Calculated properties

* PbSb2O6 in P-31m: SCAN cell volume per atom 15 Å^3/atom; vs lab value: volume = 14.49 Å³/atom (diffraction)
* Pb2Sn2S3Se in R-3m: LDA cell volume per atom 24 Å^3/atom
* YTi2Al4 in I4/mmm, No. 139: PET-OMat-S (machine-learned potential) cell volume per atom 18 Å^3/atom
* ZrTiO4 in P4/nbm: r2SCAN cell volume per atom 11 Å^3/atom